Simulation summary

With HSE03, we obtain for Al1 Ta2 W5 (Pm, #6) a mean atomic volume of 16.2 Å3/atom.
Calculations on AlB2-type U2Ti with PBEsol yield a mean atomic volume of 17.5 Å3/atom.
Calculations on Hf2 Sn1 (I4/mcm, #140) with HSE06 yield a mean atomic volume of 21.9 Å3/atom.
With r2SCAN, we obtain for Hg1 Li2 Se4 Si1 (Ama2, #40) a mean atomic volume of 24.4 Å3/atom.
With HSE06, we obtain for zinc(II) sulfide (ZnS) (P6_3mc, #186) (under an applied pressure of 5 GPa) a mean atomic volume of 18.8 Å3/atom. When ZnS (4-layer polytype, P63mc) at ambient pressure is measured, the volume is 19.81 Å³/atom (diffraction).
Calculations on Al4 As4 S1 Zn1 (R3m, #160) with PBEsol yield a mean atomic volume of 22.2 Å3/atom.
With PBEsol, we obtain for L12 Ni3Fe (Pm-3m) (+4.5% biaxial strain in the (111) plane) a mean atomic volume of 11.3 Å3/atom. As measured, unstrained Ni3Fe (Pm-3m) has a volume of 11.14 Å³/atom (diffraction).
With PBEsol, we obtain for diindium selenide (In2Se) (P-3m1, #164) a mean atomic volume of 26.2 Å3/atom.
With r2SCAN, we obtain for Cs2ZnSnTeSe3 (Cm) a mean atomic volume of 34.5 Å3/atom.
With PET-OMat-S+D3(BJ) (machine-learned potential), we obtain for CH6F6N3As (R-3m) (at 6 GPa) a mean atomic volume of 8.1 Å3/atom.
With GFN1-xTB (tight binding), we obtain for W (Im-3m) (-1.5% uniaxial strain along [110]) a mean atomic volume of 17.0 Å3/atom. In experiments on unstrained W (Im-3m), the volume is 15.85 Å³/atom (298 K, diffraction).
With EAM (force field), we obtain for Al6 Ti1 W2 (C222, #21) (under an applied pressure of 12 GPa) a mean atomic volume of 15.6 Å3/atom.
With r2SCAN, we obtain for TaRhCoPt (Pmmm) (-1% uniaxial strain along [001]) a mean atomic volume of 14.1 Å3/atom.
With OFR2, we obtain for Ni2AgSn2 (P3m1) a mean atomic volume of 16.7 Å3/atom.
Calculations on Co3 Fe2 Ir1 Ti6 (I4mm, #107) (-3% biaxial strain parallel to (110)) with r2SCAN (remark: doubtful) yield a mean atomic volume of 13.1 Å3/atom.
Calculations on Ba1 Li1 Se3 Y1 (P2_1/m, #11) with HSE06 yield a mean atomic volume of 27.7 Å3/atom.
Calculations on Ru8Ga (I4/mmm) with MACE-MPA-0 (machine-learned potential) yield a mean atomic volume of 14.1 Å3/atom.
Calculations on Cd7 S1 Te6 (R3m, #160) (+1% biaxial strain parallel to (0001)) with r2SCAN yield a mean atomic volume of 34.2 Å3/atom.
With rev-vdW-DF2, we obtain for mercuric sulfide (HgS) (P3_121, #152) a mean atomic volume of 21.3 Å3/atom. In experiments on HgS (P3121), the volume is 23.55 Å³/atom (diffraction).
Calculations on Al3 Hf2 Ti2 (P6/mmm, #191) (uniaxial [1-100] strain of -1.5%) with r2SCAN yield a mean atomic volume of 17.4 Å3/atom.
With PBEsol, we obtain for Cd3 S2 Te2 Zn1 (Pmm2, #25) a mean atomic volume of 27.7 Å3/atom.
With HSE06, we obtain for NbRh (Pmma) a mean atomic volume of 15.4 Å3/atom. Experimentally, NbRh (P4/mmm) has a volume of 15.38 Å³/atom (diffraction).
Calculations on Cd1 Hg1 Mg1 Te4 Zn1 (Pmm2, #25) (uniaxial [010] strain of -1%) with PBEsol yield a mean atomic volume of 32.2 Å3/atom.
With PET-MAD-S 1.6 (machine-learned potential), we obtain for Ba1 Si1 Zn2 (P6_3/mmc, #194) a mean atomic volume of 23.4 Å3/atom.
With PBEsol, we obtain for lutetium trifluoride (LuF3) (Pm-3m, #221) a mean atomic volume of 19.4 Å3/atom.
With r2SCAN, we obtain for In3BiO7 (Cmcm) a mean atomic volume of 12.8 Å3/atom.
With PBEsol, we obtain for CaNi4Ga3 (R-3m) a mean atomic volume of 14.5 Å3/atom.
With PBEsol, we obtain for Al1 Cu10 In1 (P-62m, #189) (+2% biaxial strain parallel to (0001)) a mean atomic volume of 12.6 Å3/atom.
With r2SCAN, we obtain for S3 W2 (P2_1/m, #11) (+0.5% biaxial strain parallel to (001)) a mean atomic volume of 16.8 Å3/atom.
With r2SCAN+D3(BJ), we obtain for TiRuSi (Pnma) (+1% uniaxial strain along [010]) a mean atomic volume of 14.3 Å3/atom. In the lab, unstrained TiRuSi (Ima2) shows a volume of 14.16 Å³/atom (diffraction).
Calculations on SnCdSSe (P2/m) (-1.6% biaxial strain in the (001) plane) with PBEsol yield a mean atomic volume of 22.8 Å3/atom.
Calculations on Al6N2P3As (P3m1) (at 8 GPa) with LDA yield a mean atomic volume of 15.8 Å3/atom.